Simulation summary

With sX-LDA, we obtain for Ca2AgBiS4 [P2/m, No. 10] (with the lattice vectors of Ca2AgBiSe4) a theoretical band gap of 1.71 eV.

With DFT-HSE06, we obtain for PdFeOTe [Pmmn, No. 59] (up-up-down-down spin configuration) a largest spin moment on one atom of 3.723 μB.

Calculations on Ga4Al3N2As5 [Imm2, No. 44] with PET-OMAD-S (machine-learned potential) yield a lowest optical phonon at the zone centre (negative if imaginary) of 48.12 cm⁻¹.

Calculations on Mg2LuBiO6 [R3, No. 146] with DFT-HSE06 yield a theoretical smallest direct gap of 3.575 eV.

With DFT-r2SCAN, we obtain for Pt5ZnSi [P4/mmm, No. 123] an elastic constant C44 of 81.93 GPa, a Poisson's ratio (Hill average) of 0.344, a longitudinal speed of sound in a polycrystal of 4.463 km/s, a transverse speed of sound in a polycrystal of 2.179 km/s and an elastic Debye temperature of 294.5 K.

With DFT-r2SCAN, we obtain for RhMn [Pm-3m] a density of 9.465 g/cm³, a mean distance to the nearest neighbour of 2.620 Å, a lattice constant a of 3.025 Å and a mean distance from the Mn site to its 8 nearest neighbours of 2.620 Å. As measured, it has a = 3.051 Å (CsCl type (B2), X-ray diffraction).

With GAM, we obtain for InSbS2 [P4/mmm, No. 123] a bulk modulus of 44 GPa.

With DFT-r2SCAN, we obtain for Al4Bi3Sb [I4mm, No. 107] (remark: doubtful: it relaxed to a cell whose proportions differ from the given one's by over 8%) a lowest optical phonon at the zone centre (negative if imaginary) of 22.84 cm⁻¹.

With DFT-r2SCAN, we obtain for Ti2SiCrC4 [P3m1] (on the lattice of Ti2SiMoC4) a bulk modulus of 159 GPa.

With DFT-r2SCAN, we obtain for GaB4As3P2 [R3m, No. 160] a volume of 14.4 Å³ per atom.

With DFT-PBEsol, we obtain for BWO [Aea2, No. 41] (-1.5% (001) biaxial strain) a volume of 13.4 Å³ per atom. As measured, unstrained Bi2WO6 (Pca21) has a volume of 13.55 Å³/atom (diffraction).

With DFT-PBEsol, we obtain for Nb3B4 [Immm, No. 71] (+1% (100) biaxial strain) a density of states within about 0.2 eV of the Fermi level of 0.295 states/eV per atom, an energy relative to the unstrained cell of 3.830 meV/atom and a mean in-plane stress, positive in tension of 5.995 GPa.